Q: What does PBEsol give for rock-salt ZrN (Fm-3m)?
A: The V/N is 11.8 Å³/atom.
Experiment gives it a volume of 11.99 Å³/atom (diffraction).

Q: What does SevenNet-0 (machine-learned potential) give for Ge$_{2}$Sb$_{2}$Se$_{2}$Te$_{3}$ (Cm, monoclinic)?
A: The V/N is 31.0 Å³/atom.